MnNiO2 [Cmmm] | DFT (PBEsol) | ρ: 6.432 g/cm^3 | average distance from each atom to its closest neighbor: 2.052 Å | lattice constant a: 6.020 Å | unit-cell parameter b: 8.339 Å | lattice parameter c: 2.996 Å | Mn-site bond length averaged over the 6 nearest neighbours: 2.112 Å
SrSc2O4 [Ama2] | DFT (PBEsol) | frequency of the lowest Γ-point optical mode (negative values denote imaginary frequencies): -51.90 cm^-1 | average electronic part of the relative permittivity: 3.521 | static refractive index n(0) averaged over directions: 1.876
rhombohedral LaFeO₃, -3% uniaxial strain parallel to [0001] | r2SCAN meta-GGA (remark: doubtful: the average over energy may be far from the value at the Fermi level itself, and can even change the other way) | mean density of states in a window of roughly ±0.2 eV centred on EF: 0.225 states/eV per atom
hexagonal Ta₆Ge₂P [P6̄2m] | HSE06 hybrid DFT | theoretical electronic band gap: 0.00 eV
orthorhombic intermetallic MgPd₅ [Cmmm], at 3 GPa | HSE06 hybrid DFT (remark: without LO-TO splitting) | highest-frequency Γ mode without LO–TO splitting: 263 cm^-1
Ta2O5 [Cmmm], started as Cmmm | r2SCAN0 | theoretical minimum direct energy gap: 5.304 eV; vs experiment: Ta2O5 (Amm2): band gap 4.0 eV (powder, diffuse reflectance)
Mg2CdO3 [P-3m1], -0.8% biaxial strain in the (10-10) plane | DFT (PBEsol) | volume per atom: 10.5 Å³/atom
monoclinic Sn₂Ge₂S₃Se [Cm] | SevenNet-l3i5 (machine-learned potential) (remark: doubtful: it relaxed to a cell whose proportions differ from the given one's by over 8%) | bulk modulus: 32 GPa
orthorhombic barium zirconium sulfide (BaZrS₃) [Cmmm] | r2SCAN meta-GGA (remark: without LO-TO splitting) | highest-frequency Γ mode without LO–TO splitting: 382 cm^-1
Ca2Pt3Sb [R-3m] | LDA (VWN) | mean density of states in a window of roughly ±0.2 eV centred on EF: 0.429 states/eV per atom
orthorhombic intermetallic TiPtAu₂ [Cmcm] | PBEsol+DMFT | theoretical electronic band gap: 0.00 eV
rhombohedral niobium molybdenum sulfide (NbMo₃S₈) [R3m] | rVV10 | formation energy: -1.02 eV per atom